Simulation summary

Li2Pt7Pd7 in Cm, monoclinic, -0.8% biaxial strain in the (010) plane by PET-OMat-S (machine-learned potential) → average volume per atom 14.9 Å3/atom
Sr2ZrRuO6 in I4/m, tetragonal, at 1.5 GPa by SevenNet-0 (machine-learned potential) → average volume per atom 13.3 Å3/atom
Pt2CoVSi4 in Pm by PET-OMat-S (machine-learned potential) → average volume per atom 14.2 Å3/atom
CdSb4 in P2_1/c, monoclinic by LDA → average volume per atom 30.8 Å3/atom
Ti4Nb4C5 in Cm, monoclinic, +3.6% biaxial strain in the (001) plane by PBE → average volume per atom 13.4 Å3/atom
CuAu-I AlGaAs2 by PBE → average volume per atom 23.6 Å3/atom
Ba2SrTi3O9 in P4/mmm, tetragonal by rigid-ion Morse (force field) → average volume per atom 12.6 Å3/atom
KLiNb2O6 in R3m, rhombohedral, -0.8% biaxial strain in the (0001) plane by PBE → average volume per atom 16.9 Å3/atom
hexagonal K3Sb by r2SCAN → average volume per atom 43.0 Å3/atom; vs measured: volume 42.02 Å³/atom (diffraction)
SiGe in P3m1 by PBEsol → average volume per atom 21.3 Å3/atom
zinc-blende GaAs by GFN1-xTB (tight binding) → average volume per atom 24.1 Å3/atom; vs measured: volume 22.59 Å³/atom (diffraction)
ilmenite-type CaSnO3 by MACE-MPA-0 (machine-learned potential) → average volume per atom 13.9 Å3/atom; vs measured: volume 13.29 Å³/atom (diffraction)